DFT results

compound  space group  system  functional  remark  result  measured
Cs2Sb  Pnma, orthorhombic  -  PBE  it relaxed far from the starting structure  formation energy from the elements -0.41 eV per atom  -
HoPt3  Pm-3m, cubic  -  HSEsol  -  formation energy from the elements -1.19 eV per atom  -
YNiSi3  Cmmm, orthorhombic  -  revPBE  -  average volume per atom 16.7 Å³/atom  YNiSi3 (Amm2): volume 16.59 Å³/atom (diffraction)
hexagonal Mn5Si3  P63/mcm  -  r2SCANh  -  cell parameter a 7.022 Å; c 4.875 Å  a = 6.9, c = 4.8 Å (D8_8)
BaCoF4  Cmc21, orthorhombic  -  r2SCAN+U, with HSE06's ε∞  -  static k value 11.2  -
Sr2(VO)3(SeO3)5  Pnma, orthorhombic  -  RPBE  it relaxed far from the starting structure  theoretical lowest direct bandgap 1.25 eV  -
VAu2  Cmcm  -  PBE+D3  -  average volume per atom 16.0 Å³/atom  volume 15.93 Å³/atom (diffraction)
thorium oxide telluride  P4/nmm, tetragonal  -  HSE06  it relaxed far from the starting structure  average volume per atom 24.4 Å³/atom  volume 21.47 Å³/atom (diffraction)
EuCdGeS4  Ama2, orthorhombic  -  BLYP  in its own antiferromagnetic order  magnetic moment 0.00 Bohr magnetons per atom  -
bismuth orthogermanate  I-43d, cubic  -  B3LYP  -  C33 99.8 GPa; C44 40.7 GPa; C66 40.7 GPa  C44 43.6 GPa (single crystal, 298 K)
Magnéli phase V5O9  -  -  rVV10  -  average volume per atom 10.3 Å³/atom  volume 10.00 Å³/atom (diffraction)
hexagonal Pd2Ge  P-62m, hexagonal  -  HSE06  -  average volume per atom 14.9 Å³/atom  -
elpasolite caesium sodium bismuth chloride  -  lattice parameters and atomic positions from r2SCAN+rVV10  r2SCANh  -  theoretical lowest direct bandgap 4.97 eV  -
pyrite-type platinum diantimonide  Pa-3, cubic  -  LAK  -  longitudinal elastic wave velocity 4.17 km s⁻¹; shear wave velocity 2.47 km s⁻¹; Debye temperature (ΘD) 279 K  Debye temperature 325 K (single crystal, 300 K, calorimetric, approximate, n-type, n = 2.26e18 cm-3 at 77 K, heat capacity)
NaCl-type thorium monosulphide  -  -  PBE0  -  average volume per atom 23.0 Å³/atom  volume 22.93 Å³/atom (diffraction)
franklinite (zinc iron oxide)  -  -  r2SCAN+rVV10  -  average volume per atom 10.6 Å³/atom  volume 10.74 Å³/atom (diffraction)
B2 YIr  -  -  BLYP  -  local spin moment on Ir 0.00 μ_B  -
FeGe(OH)6  P1, triclinic  -  HSE06  -  theoretical lowest direct bandgap 3.48 eV  -
potassium metasilicate  P21/c, monoclinic  -  optB86b-vdW  -  formation energy from the elements -2.47 eV per atom  K2SiO3 (phase not stated): formation enthalpy -365.9 kcal/mol (298 K)
seligmannite (PbCuAsS3)  -  -  LDA  -  optical permittivity ε_opt 11.3  -
long-period superstructure epsilon-Cu3Sn  -  -  HSE06+D3  -  formation energy from the elements -0.10 eV per atom  Cu3Sn (phase not stated): formation enthalpy -8 kcal/mol, or -0.087 eV/atom (298 K)
rutile titanium(IV) oxide  -  -  HSEsol  -  isotropic shear modulus 129 GPa; polycrystalline Young's modulus E 331 GPa; orientation-averaged Poisson's ratio 0.285; C11 316 GPa; C12 215 GPa; C13 182 GPa  shear modulus 115 GPa (rutile, isotropic average), Young's modulus 283 GPa (rutile, ceramic), Poisson's ratio 0.28 (rutile), C11 273 GPa (rutile, single crystal, 293 K), C12 178 GPa (rutile, single crystal, 298 K, adiabatic), C13 149.57 GPa (rutile, single crystal, 298 K)
EuGe2-type strontium digermanide  -  -  LAK  -  average volume per atom 26.5 Å³/atom  volume 25.11 Å³/atom (diffraction)
Sr2SnSe5  P21212, orthorhombic  -  revPBE+D3  -  cell parameter a 12.070 Å; b 16.328 Å; c 8.442 Å  a = 12.057, b = 16.583, c = 8.639 Å (293 K, diffraction, on the paper's own axes)